DFT results

Within rev-vdW-DF2, the terbium boride TbB4 in P4/mbm is found to have a bulk modulus of 184 GPa. When TbB4 (P4/mbm) is measured, the bulk modulus is 176.1 GPa (powder, 295 K, diamond-cell XRD to 10 GPa).
beta-SrCN2 in R-3m was studied in RPBE, where its lattice constant a equals 4.072 Å and its lattice constant c equals 15.250 Å. As measured, it has a = 3.973, c = 15.028 Å (293 K, diffraction).
YbNaP2S6 in P-1 was studied in r²SCAN+D4, where its net magnetic moment equals 0.10 μB/atom.
ZnB12O24H10 in P2_1/c was studied in r²SCAN+D3, where its lattice constant a equals 11.442 Å, its lattice constant b equals 8.532 Å, its lattice constant c equals 8.627 Å and its cell angle β equals 102.56 degrees.